Compound; Space group; System; measured; Functional; Atomic volume [Å³/atom]
fcc iridium; Fm-3m; +1.5% biaxial strain parallel to (001); unstrained Ir (Fm-3m): volume 14.15 Å³/atom (diffraction); r2SCAN; 14.5
ordered Cd0.75Hg0.25S; P-43m; -; -; PBEsol; 25.0
α-quartz SiO2; P3121; -1.2% biaxial strain in the (0001) plane; unstrained SiO2 (P3221): volume 12.55 Å³/atom (diffraction); PBEsol; 12.6
ordered Hf0.5Zr0.5C; P-6m2; -; -; optB88-vdW; 15.2
ScCuS2; P3m1; -; volume 18.40 Å³/atom (diffraction); PBEsol; 17.6
2H-silicon; -; at 4 GPa; Si (Fd-3m) at ambient pressure: volume 20.02 Å³/atom (diffraction); PBEsol; 19.3
SrSi; Cmcm; -; volume 27.64 Å³/atom (diffraction); PBEsol; 26.7
indium(I) iodide; Cmcm; at 2 GPa; InI (Cmcm) at ambient pressure: volume 37.20 Å³/atom (diffraction); PBEsol; 32.1